DFT results

| crystal | symmetry | case | method | average volume per atom [Å3/atom] | lab value |
|---|---|---|---|---|---|
| SrWSe4 | I41/a | - | DFT-PBE | 30.9 | - |
| SrGaSiH | P3m1, trigonal | +1.2% equibiaxial strain in (0001) | DFT-PBEsol | 18.3 | unstrained SrGaSiH (P3m1): volume = 19.00 Å³/atom (diffraction) |
| zinc-blende ZnTe | - | pressure: 4.5 GPa | DFT (LDA) | 24.9 | ZnTe (F-43m) at ambient pressure: volume = 28.22 Å³/atom (diffraction) |
| MgZn3O4 | P-43m | - | rigid-ion Morse (force field) | 11.8 | - |
| B₃N₂P | I-4m2, tetragonal | - | PET-OMAD-S (machine-learned potential) | 7.6 | - |
| fluorite-type PtAl2 | Fm-3m | +3% biaxial strain in the (110) plane | PET-OMAD-S (machine-learned potential) | 17.4 | unstrained PtAl2 (Fm-3m): volume = 17.20 Å³/atom (diffraction) |
| RuMo | P-6m2, hexagonal | - | optB88-vdW | 14.9 | - |
| TiTaNbC₃ | I4mm, tetragonal | - | DFT-PBEsol | 10.7 | - |
| antifluorite Rb2Te | Fm-3m | - | DFT (LDA) | 47.8 | - |
| ZrTi3N4 | Pm-3m | - | DFT-r2SCAN | 10.2 | - |
| Mg3ZnO4 | P4/mmm | -0.8% biaxial strain in the (001) plane | DFT-r2SCAN | 9.3 | - |
| ordered PbTe₀.₅S₀.₅ | P4/mmm, tetragonal | - | DFT-PBE | 31.9 | - |
| Mo₂TaC₂N | P-3m1, trigonal | - | DFT-r2SCAN | 10.6 | - |
| NaNCO | R3m, rhombohedral | +1% equibiaxial strain in (11-20) | DFT-r2SCAN | 13.9 | unstrained NaNCO (R3m): volume = 13.93 Å³/atom (diffraction) |
| rock-salt BP | - | - | DFT-r2SCAN | 10.1 | BP (F-43m): volume = 11.77 Å³/atom (diffraction) |
| Mo | Im-3m, cubic | +1% uniaxial deformation along [111] | PET-MAD-S 1.6 (machine-learned potential) | 15.9 | unstrained Mo (Im-3m): volume = 15.59 Å³/atom (diffraction) |
| fcc Ca | Fm-3m | - | r²SCAN+D3(BJ) | 42.3 | volume = 43.63 Å³/atom (299 K, diffraction) |
| ordered InP₀.₇₅As₀.₂₅ | R3m, rhombohedral | - | DFT (LDA) | 25.3 | - |
| TiTa3Al2C2 | P3m1 | - | DFT-PBEsol | 14.0 | - |
| Mo₃Ag | Cmmm, orthorhombic | - | WC | 15.8 | - |
| Hg2ZnSe3 | P3m1 | - | DFT (LDA) | 25.7 | - |
| ordered CdS₀.₅Se₀.₅ | P-6m2, hexagonal | - | DFT-r2SCAN | 22.0 | - |
| face-centered cubic K | - | - | DFT-r2SCAN | 76.8 | K (Im-3m): volume = 75.62 Å³/atom (diffraction) |
| AlB2-type ZrB₂ | P6/mmm, hexagonal | - | PET-MAD-S 1.6 (machine-learned potential) | 10.3 | volume = 10.18 Å³/atom (diffraction) |
| WC-type TaC | P-6m2 | - | DFT (LDA) | 11.1 | TaC (Fm-3m): volume = 11.04 Å³/atom (diffraction) |
| rock-salt InP | - | - | DFT-PBEsol | 20.3 | InP (F-43m): volume = 25.03 Å³/atom (diffraction) |
| hcp Cd | - | - | DFT-PBE | 22.7 | volume = 21.59 Å³/atom (diffraction) |
| SnSi₅ | I-4m2, tetragonal | +1.5% equibiaxial strain in (001) | LAK | 23.2 | - |
| B1 CaSe | - | - | r²SCAN+rVV10 | 25.9 | - |
| rock-salt LaSb | Fm-3m, cubic | -3% equibiaxial strain in (001) | DFT (LDA) | 31.2 | unstrained LaSb (Fm-3m): volume = 33.93 Å³/atom (diffraction) |
| WTiC₂ | P-6m2, hexagonal | - | DFT-PBE | 10.6 | - |
| rock-salt BaSe | Fm-3m | - | MS2 | 36.3 | volume = 35.94 Å³/atom (diffraction) |